DFT results

In experiments on SrTiO3 (I4/mcm), the volume is 11.84 Å³/atom (diffraction). tetragonal SrTiO3 [I4/mcm] was studied in DFT (LDA), where its volume equals 11.5 Å3/atom.

Within DFT-PBEsol, neutral Nb on the Si site (site 1 of 3) in NbSi3C4 [R3m, no. 160] (32-atom supercell, referenced to the pure elements) is found to have an E_form of 1.78 eV.

Within DFT-PBE, ordered Ge0.5Si0.5O2 [P321, no. 150] is found to have a volume of 17.2 Å3/atom.

Cd substituting for Al (site 2 of 3) in Mg5Al3 [Amm2, no. 38] (substituted fraction x = 1/24) was studied in DFT (r2SCAN) (remark: doubtful: it includes the strain energy of another functional's geometry), where its substitutional energy equals -0.15 eV.

Within WC, the (11-20) surface of In3Ga2As5 [Cm] (6.3 Å film) is found to have a calculated electronic band gap of 0.47 eV.

SnGeSe4 [P-3m1] was studied in DFT (LDA), where its density of states within about 0.4 eV of the Fermi energy equals 0.284 states/eV per atom.

Within DFT-PBE, a sheet of WMoO6 [Amm2] (1 layer) (remark: doubtful) is found to have an electron affinity χ of 8.04 eV.

Within WC, Pt2CoNiCu4Al8 [Fmm2, no. 42] (remark: doubtful: it includes the strain energy of another functional's geometry) is found to have a ΔE_mix vs. Pmm2 PtNiCu2Al4 and Pmm2 PtCoCu2Al4 of 0.880 meV atom⁻¹.

A neutral H interstitial in Ta2Nb3CN4 [Cm] (30-atom cell, from the pure elements) was studied in PW91 (remark: doubtful: it includes the strain energy of another functional's geometry), where its E_form equals 0.17 eV.

Neutral N in an interstitial position in Cu3Au-type Ni3In (calculated in a cell of 32 atoms) was studied in DFT-PBE, where its largest single-site spin moment (m_max) equals 0.038 μ_B.

Within DFT-PBEsol, the neutral Al vacancy in Zr2AlN [P63/mmc, no. 194] (calculated in a cell of 32 atoms) is found to have an average outward relaxation of the first-neighbor shell around the defect of -0.016 Å and a maximum host-atom displacement of 0.068 Å.

When the (111) surface of Ag (Fm-3m) is measured, the work function is 4.6 eV (fcc, (111) face, 300 K, UPS secondary electron cutoff). The (111) surface of Ag [Fm-3m] (12.0 Å film) was studied in DFT-PBE, where its work function Φ equals 4.49 eV.